DFT results

LDA (VWN) gives monoclinic CdCu₂GeSe₃Te (#8) (uniaxial strain ε = +1% along [010]) a calculated electronic band gap of 0.00 eV. r2SCAN gives tetragonal ScYO₂S (#99) (remark: doubtful) an orientationally averaged effective hole mass (harmonic average) of 0.936 m_0. evGW@r2SCAN gives tetragonal Cd₄SSeTe₂ (#111) a calculated electronic band gap of 1.42 eV. r2SCAN predicts that trigonal B₆Sb₅P (#157) has an electron effective mass of 0.29 m_0. When unstrained AgAlS2 (P3m1) is measured, the volume is 18.14 Å³/atom (diffraction). r2SCAN gives trigonal AgAlS₂ (silver aluminum sulfide) (#156) (under biaxial strain of -0.5% in the (101̄0) plane) an atomic volume of 18.2 A^3/atom. r2SCAN gives orthorhombic HfGeO₄ (#31) (remark: doubtful: two programs disagree under PBEsol) a directionally averaged lattice thermal conductivity κ_L at 300 K of 12.25 W/(m K) and a mean phonon thermal conductivity κ_ph at 300 K, excluding phonon-isotope scattering of 12.37 W/(m K). LDA predicts that cubic CaGeF₆ (#225) has an electron effective mass of 0.67 m_0. PET-OMAD-S (machine-learned potential) predicts that trigonal Zn₅S₄Te (#156) (uniaxial strain ε = -3% along [11̄00]) has an energy relative to the unstrained structure of 4.968 meV/atom and an axial stress under uniaxial loading (tensile positive) of -2.498 GPa. TASK predicts that monoclinic Cs₂Ge₂BrCl₅ (#8) has an electron effective mass of 0.95 m_0. PBEsol gives orthorhombic ZnHg₃S₂Te₂ (#25) a bulk modulus B of 52 GPa. HSE06 gives Cu2PS4 (I-42m) (remark: doubtful: it relaxed to a cell whose proportions differ from the given one's by over 8%; without LO-TO splitting) a highest-frequency Γ mode without LO–TO splitting of 554 cm^-1. PBEsol gives BaCaPtO3 (C2/m) an E_f of -2.09 eV per atom.